Ag₃K₃Sb₂ (space group R3̄m) by r2SCAN+rVV10 → calculated direct band gap 1.35 eV
scheelite CaO₄W by DD-r2SCANH with spin-orbit coupling → smallest vertical gap relative to the band gap Eg, both from DD-r2SCANH 0.00 eV
AlF₆Li₃ (space group Fm3̄m) by PBE0 → volume per atom 10 Å3/atom
CoCrH₂O₄ (space group P3̄m1) by r2SCAN+rVV10 → heat of formation -1.6 eV atom⁻¹
Ba₃S₅Si (space group I4/mcm) by DFT (PBE) → heat of formation -1.7 eV atom⁻¹
Cl₂Co (space group Cm) by r2SCAN+rVV10 → max. atomic moment 2.56 μ_B, volume magnetization μ0M 0.28 T, energetic preference for ferromagnetism over the lowest-lying alternative ordering -21 meV per magnetic atom; vs observed: Cl2Co (rhombohedral, R-3m): ordered moment 3.1 μB (for Co, neutron diffraction)
Ba2Sr3Cl9 (space group C2) by r2SCAN meta-GGA → volume per atom 32 Å3/atom
I₄Rb₂Zn (space group P2₁/m) by r2SCAN+rVV10 → total magnetic moment per atom 0.0 μB per atom
MoO₇WZn (space group P2₁) by r2SCAN meta-GGA → shear elastic modulus 45 GPa, E-modulus 117 GPa
ScZn2 (space group P6/mmm) by DFT (PBE) → total magnetic moment per atom 0.0 μB per atom
NaAgH2 (space group C2/c) by HSE06 hybrid DFT → calculated bandgap 1.7 eV
CaTe₂Th (space group P6₃/mmc) by HSEsol → calculated bandgap 0.1 eV
Cu₂H₂Ni₆O₉ (space group C2/m) by r2SCAN+rVV10 → max. atomic moment 1.61 μ_B, volume magnetization μ0M 0.00 T, energetic preference for ferromagnetism over the lowest-lying alternative ordering -58 meV per magnetic atom
Gd₂O₂Te (space group I4/mmm) by r2SCAN+rVV10 → heat of formation -3.2 eV atom⁻¹
C₅F₃K (space group P3̄) by r2SCAN+rVV10 → total magnetic moment per atom 0.0 μB per atom
HNaO (space group P2₁2₁2₁) by DFT (PBE) → volume per atom 12 Å3/atom; vs observed: HNaO (P21/m): volume 10.98 Å³/atom (diffraction)